{"formula": "TaV₂ Laves phase", "sg": "Fd3̄m", "case": "uniaxial strain ε = -1% along [110]", "observed": "unstrained TaV2 (Fd-3m): volume 15.29 Å³/atom (diffraction)", "xc": "r2SCAN", "atomic volume [Å³ per atom]": 15}